{"formula": "Cr2SiOSe4", "sg": "P3m1", "xc": "r2SCAN+rVV10", "volume [Å³ per atom]": 21.2}
{"formula": "MgFeCo2", "sg": "R-3m", "xc": "DFT (r2SCAN)", "density [g/cm³]": 6.15, "energy above competing phases [meV/atom]": 167, "cohesive energy [eV/atom]": 3.90, "states at Fermi level [per eV per atom]": 0.66}
{"formula": "PdCuC", "sg": "P3m1", "xc": "DFT (r2SCAN)", "density [g/cm³]": 8.82, "energy above competing phases [meV/atom]": 870, "cohesive energy [eV/atom]": 4.42, "states at Fermi level [per eV per atom]": 0.34}
{"formula": "VCu", "sg": "P4/nmm", "xc": "DFT (r2SCAN)", "largest atomic moment [μB]": 1.36, "magnetisation [T]": 0.00, "size of the spin polarisation at Fermi level [%]": 0.00, "lead of parallel spins over the best other order [meV per magnetic atom]": -59}
{"formula": "AcNi2Ge", "sg": "R-3m", "xc": "DFT (r2SCAN)", "volume [Å³ per atom]": 19.1}
{"formula": "La2ZnRhSe6", "sg": "P21/c", "xc": "r2SCAN+rVV10", "calculated least direct gap [eV]": 0.94}
{"formula": "Pt3C", "sg": "C2/m", "xc": "DFT (r2SCAN)", "remark": "the magnetic order is undecided", "net magnetic moment [μB per atom]": 0.04}
{"formula": "Li2Ti3VN6", "sg": "C2/m", "xc": "DFT (r2SCAN)", "formation energy [eV per atom]": -1.46}
{"formula": "LiMg3Co4Mn8S16", "sg": "P-4m2", "xc": "DFT (r2SCAN)", "net magnetic moment [μB per atom]": 0.84}
{"formula": "Ti2V3P5", "sg": "P-6m2", "xc": "r2SCAN+rVV10", "largest atomic moment [μB]": 1.34, "magnetisation [T]": 0.00, "size of the spin polarisation at Fermi level [%]": 0.00, "lead of parallel spins over the best other order [meV per magnetic atom]": -87}
{"formula": "TeO2F", "sg": "Imm2", "xc": "DFT (r2SCAN)", "volume [Å³ per atom]": 15.0}
{"formula": "normal spinel MgIn2S4", "xc": "TASK", "calculated excess of the least direct gap over the band gap in TASK [eV]": 0.00}
{"formula": "Ni2Rh2O5", "sg": "Pba2", "xc": "r2SCAN+U", "formation energy [eV per atom]": -1.01}
{"formula": "FeScRuO5", "sg": "P-1", "xc": "r2SCAN+U", "volume [Å³ per atom]": 11.2}
{"formula": "CoGaNbO6", "sg": "P-1", "xc": "r2SCAN+U", "volume [Å³ per atom]": 9.9}
{"formula": "Mg2Pd2H(010) surface", "sg": "Cmce", "xc": "DFT (PBEsol)", "work function [eV]": 4.10}
{"formula": "Sr2Sc2Se5", "sg": "C2/c", "xc": "DFT (r2SCAN)", "calculated band gap [eV]": 2.34}
{"formula": "BiTi2O5", "sg": "C2/m", "xc": "r2SCAN+U+rVV10", "formation energy [eV per atom]": -2.70}
{"formula": "InSb", "sg": "P-3m1", "xc": "derived from the RPA on formation and cohesion (on r2SCAN's orbitals)", "formation energy of a compound per In atom by the RPA [eV]": -0.22}
{"formula": "CoMnSe3", "sg": "P6322", "xc": "r2SCAN+rVV10", "formation energy [eV per atom]": -0.46}
{"formula": "CoPd4Zn3", "sg": "I4/mmm", "xc": "DFT (r2SCAN)", "bulk modulus [GPa]": 165}
{"formula": "BiReO4", "sg": "Cmcm", "xc": "DFT (r2SCAN)", "volume [Å³ per atom]": 13.3, "observed": "volume = 13.20 Å³/atom (diffraction)"}
{"formula": "Hf2Pd", "sg": "I4/mmm", "case": "ISPIN = 1", "xc": "DFT (r2SCAN)", "shear modulus [GPa]": 57.6, "Young's modulus [GPa]": 152}
{"formula": "KCaGd2Y3O5Cl6", "sg": "Cm", "xc": "DFT (r2SCAN)", "formation energy [eV per atom]": -3.09}